First-principles data

| Compound | Symmetry | System | Method | Volume [Å³/atom] | measured |
|---|---|---|---|---|---|
| In2YZr | Fm-3m, cubic | - | r2SCAN | 24 | - |
| In2Ga5P3As4 | R3m | - | PBEsol | 23 | - |
| P2ScTa | I4_1/amd, tetragonal | - | r2SCAN | 17 | - |
| As2Mo | P-6m2, hexagonal | - | HSE12s | 18 | As2Mo (C2): volume = 16.77 Å³/atom (diffraction) |
| zinc-blende BeTe | - | under uniaxial strain of -0.75% in the [110] direction | HSE06 | 22 | - |
| Ge3SiC4 | P-6m2 | - | r²SCAN+rVV10 | 15 | - |
| Ga2GeNi2 | P-3m1, trigonal | - | r2SCAN | 14 | - |
| CdSb2Sr2 | Cmc2_1, orthorhombic | under uniaxial strain of -1% in the [001] direction | PET-MAD-S 1.6 (machine-learned potential) | 34 | - |
| CNb2 | Pnnm, orthorhombic | - | mBEEF | 14 | - |
| ordered In0.75Al0.25P0.5Sb0.5 | P3m1, trigonal | - | MS-PBEl | 29 | - |
| BaCuLaSe4 | I4mm, tetragonal | - | MS1 | 25 | - |
| Mo2PtRu3W2 | Cmm2, orthorhombic | - | optB88-vdW | 15 | - |